| formula | symmetry | case | theory | remark | result | experimental value |
|---|---|---|---|---|---|---|
| BaCa2V2O7 | #63 | - | PBE+U | - | ΔH_f -2.98 eV per atom | - |
| Sn2CSi2 | #160 | - | PW91 | - | average volume per atom 22.4 Å³ per atom | - |
| InGa2Al3P6 | Cm | - | GFN1-xTB (tight binding) | without LO-TO splitting | highest optical phonon frequency at Γ 403 cm^-1 | - |
| CsFeS2 | Immm | +1% uniaxial strain along [010] | r²SCAN+rVV10 | doubtful | average electron effective mass 4.65 m0 | - |
| GaAlBSb3 | #20 | - | WC | doubtful: it includes the strain energy of another functional's geometry | ΔH_f 0.11 eV per atom | - |
| Au3Sn | Fm-3m | on the lattice of Au3Pb | DFT-PBEsol | - | average DOS within approximately ±0.2 eV of the Fermi level 0.197 states/eV per atom; Fermi velocity averaged over the Fermi surface 11.60 10⁵ m/s | - |
| GdZn2Ge | #62 | - | PBE+U | - | max. atomic spin moment m_s 6.960 Bohr magnetons | - |
| ordered In0.5Ga0.5As | #6 | - | DFT-r2SCAN | - | computed band gap 0.27 eV | In0.5Ga0.5As (alloy, F-43m): band gap 0.72 eV (polycrystal, 300 K, direct, n = 5e16 to 2.5e18 cm-3, photoconductivity) |
| CaMgS2 | #74 | - | PET-MAD-S 1.6 (machine-learned potential) | - | v_t (polycrystal) 4.155 km/s; elastic-constant Debye temperature T_D 501.3 K | - |
| Mg3CdZn4O8 | #6 | at 6 GPa | PET-OMAD-S+D3(BJ) (machine-learned potential) | - | average volume per atom 11.6 Å³ per atom | - |
| GeBiSbSe4 | #119 | - | DFT-PBEsol | - | unit-cell parameter a 5.707 Å; unit cell dimension c 11.16 Å; density 6.570 g/cm³; average nearest-neighbour interatomic distance 2.807 Å | - |
| BeCd2S2Se | #156 | - | DFT-PBE | without LO-TO splitting | highest optical phonon frequency at Γ 589 cm^-1 | - |
| Mo2Ga | P63/mmc | - | PET-MAD-S 1.6 (machine-learned potential) | - | single-crystal elastic constant C44 7.74 GPa; Voigt-Reuss-Hill Poisson ratio ν_VRH 0.426 | - |
| TaZn2 | #194 | - | PET-OMat-S (machine-learned potential) | - | ΔH_f -0.09 eV per atom | - |
| In6Se7 | #11 | - | DFT-PBEsol | - | ΔH_f -0.48 eV per atom | - |
| ordered InP0.5As0.5 | #115 | - | DFT-PBE | - | average volume per atom 28.2 Å³ per atom | - |
| Ga2AlN3 | #156 | +1.5% biaxial strain in the (0001) plane | MACE-MPA-0+D3(BJ) (machine-learned potential) | - | wavenumber of the lowest-lying optical phonon at the Brillouin zone centre (negative if imaginary) 112.7 cm^-1 | - |
| NbPtTe4 | C2/m | - | vdW-DF2 | doubtful: it relaxed to a cell whose proportions differ from the given one's by over 8% | ΔH_f -0.22 eV per atom | - |
| Ga2AlP3 | #119 | +0.5% uniaxial strain along [100] | GFN1-xTB (tight binding) | - | strain energy per atom 0.170 meV/atom; uniaxial stress (+ tensile, − compressive) 0.495 GPa | - |
| MgCdZn3S5 | #160 | - | DFT-PBE | - | average electron effective mass 0.17 m0 | - |
| monoclinic Li2SO4 | - | -1.5% uniaxial strain along [010] | r²SCAN+D3(BJ) | - | average volume per atom 11.3 Å³ per atom | unstrained Li2SO4 (P21/c): volume 11.70 Å³/atom (diffraction) |
| LaOs4Sb12 | Im-3 | - | DFT-PBE | - | average volume per atom 24.6 Å³ per atom | - |
| ZnGeO2 | #99 | at 1 GPa | rev-vdW-DF2 | doubtful | hole effective mass (harmonic mean over directions) 0.869 m0 | - |
| ErYGaCd | #216 | - | PET-OMat-S (machine-learned potential) | - | average volume per atom 24.2 Å³ per atom | - |
| ordered Si0.75Sn0.25 | #115 | +0.8% biaxial strain in the (001) plane | GW (G₀W₀@PBE) | - | computed band gap 0.69 eV | - |
| BiSb3S3Te3 | R3m | -1% uniaxial strain along [100] | PBE+D3(BJ) | - | unit-cell parameter a 4.088 Å; unit cell dimension c 57.13 Å; density 6.305 g/cm³; average nearest-neighbour interatomic distance 2.839 Å; shortest center-to-vertex distance in the Bi coordination polyhedron 2.740 Å; distance from bismuth to the furthest atom in its first coordination sphere 2.745 Å | - |
| moschelite (HgI) | #139 | at 2 GPa | PBE0@PBE | - | computed band gap 2.25 eV | HgI (I4/mmm): band gap 2.37 eV (at 300 K, by optical absorption, on a single crystal) |
| NdIr3B2 | #191 | - | DFT-PBEsol | - | computed band gap 0.00 eV | - |
| RuCoSnAl | #99 | - | DFT-r2SCAN | - | average DOS within approximately ±0.2 eV of the Fermi level 0.287 states/eV per atom; spin polarization around the Fermi energy 22.44 %; max. atomic spin moment m_s 0.849 Bohr magnetons | - |
| WV7N8 | #164 | - | PET-OMat-S (machine-learned potential) | - | G_VRH 238.1 GPa; E_Hill 574.4 GPa; Voigt-Reuss-Hill Poisson ratio ν_VRH 0.206; longitudinal wave speed c_L in a polycrystal 9.218 km/s; v_t (polycrystal) 5.610 km/s; elastic-constant Debye temperature T_D 888.7 K | - |
| Sc2NbSbO8 | #8 | - | DFT-PBEsol | - | wavenumber of the lowest-lying optical phonon at the Brillouin zone centre (negative if imaginary) 73.63 cm^-1; direction-averaged optical dielectric constant 4.354; orientationally averaged refractive index in the long-wavelength limit 2.087 | - |
| KScNb2O6 | #38 | - | LAK | - | average DOS within approximately ±0.2 eV of the Fermi level 0.336 states/eV per atom | - |